[LDA] cubic Hg₂LaTl (Fm3̄m, No. 225), neutral vacant Tl site (VTl), 32-atom supercell, referenced to the pure elements (remark: doubtful: it includes the strain energy of another functional's geometry): defect formation energy = 1.23 eV
[PBEsol] Ga5Al2Sb7 (P1), neutral Sb vacancy (site 3 of 4), 28-atom cell: average displacement of first-nearest-neighbor atoms away from the defect site = -0.545 Å, max. displacement of host atoms = 0.820 Å
[r²SCAN] tetragonal CdPb₂S₄Sn (P4/mmm, No. 123): calculated VBM–CBM gap = 0.00 eV
[HSE06] orthorhombic SiSn(001) surface (Fmmm, No. 69), 21.9 Å slab, dangling bonds saturated with H (remark: doubtful): calculated E_g^dir = 0.229 eV
[r²SCAN] monoclinic NSc₂TiZn (P2/m, No. 10): mean density of states in a window of roughly ±0.4 eV centred on E_F = 0.500 states/eV per atom
[LDA] orthorhombic CuGa₃La (Fmm2, No. 42): calculated VBM–CBM gap = 0.00 eV [experiment: CuGa3La (I4mm): band gap = 0 eV (a metal, no gap)]
[SCAN+rVV10] Hf2TiGeO8 (P2), neutral Ti interstitial, 36-atom cell, from the pure elements (remark: doubtful: it includes the strain energy of another functional's geometry): defect formation energy = 0.55 eV
[MS0] orthorhombic NiRh₄(001) surface (Immm, No. 71), 19.7 Å thick layer (remark: doubtful: it includes the strain energy of another functional's geometry): γ_surf = 2.76 J m-2
[SOGGA] monoclinic MoNbW₄ (C2/m, No. 12): mean density of states in a window of roughly ±0.4 eV centred on E_F = 0.447 states/eV per atom
[HSE06] orthorhombic BaCa₂Sn(001) surface (Cmcm, No. 63), 18.0 Å thick layer (remark: doubtful: it includes the strain energy of another functional's geometry): γ_surf = 0.61 J m-2
[PBEsol] rhombohedral CNi₃, Ta dopant on a Ni site (TaNi), site fraction 1/24: substitution energy = -0.18 eV
[MEAM (force field)] TiNi3Al4 (I4/mmm) (remark: doubtful: it relaxed to a cell whose proportions differ from the given one's by over 8%): lowest zone-center optical phonon frequency (negative if imaginary) = 117.1 cm^-1